compound & symmetry & measured & theory & calculated least direct gap [eV] \\
\hline
K$_2$TaO$_2$(PO$_4$) & Pnma & - & HSE & 5.02 \\
GePS & Cmcm & - & HSE & 1.61 \\
Cd$_2$As$_3$I & C2/c & - & HSE & 1.84 \\
RbZnAs & P4/nmm & - & r2SCAN+rVV10 & 0.23 \\
MoO$_3$ & C222$_1$ & MoO3 (orthorhombic alpha-MoO3, Pnma): smallest direct gap = 3.2 eV (nanostructure, diffuse reflectance spectroscopy) & HSE & 1.63 \\
inverse spinel Zn2SnO4 & Imma & - & HSE & 2.82 \\
CsPbClF$_2$ & P4mm & - & HSE & 4.32 \\
Au$_3$TaTe$_4$ & P$\bar{4}$3m & - & HSE & 1.97 \\